Computed values

As measured, NbON (P21/c) has a volume of 10.65 Å³/atom (diffraction).
Q: What does HSE06 give for baddeleyite-type niobium oxynitride?
A: The cell volume per atom is 10.6 Å³ per atom.

Task: estimate the r2SCAN result for B4 Ir1 Nd2 Ru3 (P-4m2).
Answer: cell volume per atom 15.3 Å³ per atom